FeAsS (P21/c) was studied in r2SCAN, where its bulk elastic modulus equals 152 GPa. As measured, it has a bulk modulus of 123 GPa (powder, synchrotron X-ray diffraction in a diamond anvil cell to 28.2 GPa). Within r2SCAN+U, cobalt pyrovanadate (P2$_1$/c) is found to have a bulk elastic modulus of 109 GPa. YScAl2C2O2 (R-3m) was studied in r2SCAN, where its bulk elastic modulus equals 173 GPa. Within r2SCAN, Ga$_3$O$_3$N (R$\bar{3}$m) is found to have a bulk elastic modulus of 213 GPa. Within r2SCAN, NbO(AsO$_4$) (P4/nmm) is found to have a bulk elastic modulus of 101 GPa. alpha-quartz-type gallium arsenate (P3$_1$21) was studied in r2SCAN, where its bulk elastic modulus equals 38 GPa. potassium hexafluorogermanate (P$\bar{3}$m1) was studied in r2SCAN, where its bulk elastic modulus equals 34 GPa. Within r2SCAN, Ho5SiSe5 (C2/m) is found to have a bulk elastic modulus of 68 GPa. gamma-TiCu (P4/nmm) was studied in PBEsol, where its bulk elastic modulus equals 148 GPa. Within r2SCAN+rVV10, BaZn$_3$Al$_2$ (P6/mmm) is found to have a bulk elastic modulus of 58 GPa. Y$_3$U$_2$O$_{10}$ (C2/m) was studied in r2SCAN, where its bulk elastic modulus equals 193 GPa. Sc$_2$Zr$_2$O$_7$ (Fd$\bar{3}$m) was studied in r2SCAN, where its bulk elastic modulus equals 179 GPa. ZrAsTe (Immm) was studied in r2SCAN, where its bulk elastic modulus equals 69 GPa. Hf$_3$Ni$_2$Si$_3$ (Cmcm) was studied in r2SCAN, where its bulk elastic modulus equals 179 GPa. Ca$_2$Pd$_3$O$_8$ (C2/m) was studied in r2SCAN+U, where its bulk elastic modulus equals 129 GPa. Within r2SCAN, gamma′-Ni$_3$Ga is found to have a bulk elastic modulus of 203 GPa. Hf$_4$FeN$_2$ (Cmcm) was studied in r2SCAN, where its bulk elastic modulus equals 196 GPa. Within r2SCAN, Sc2ZrC2 (P-3m1) is found to have a bulk elastic modulus of 106 GPa. Tm$_5$Ni$_2$Pd (I4/mcm) was studied in r2SCAN, where its bulk elastic modulus equals 76 GPa. Within r2SCAN, beta′-MoO3 (P21/c) is found to have a bulk elastic modulus of 34 GPa. cobalt(II) iodate (P2$_1$) was studied in r2SCAN+U, where its bulk elastic modulus equals 37 GPa. When it is measured, the bulk modulus is 29.8 GPa (powder, high-pressure X-ray diffraction). Na2ZnGeO4 (P2/m) was studied in r2SCAN, where its bulk elastic modulus equals 127 GPa. Zn2V3O8 (P63mc) was studied in r2SCAN+U, where its bulk elastic modulus equals 163 GPa. Within r2SCAN, CaCuSn (P6$_3$/mmc) is found to have a bulk elastic modulus of 49 GPa.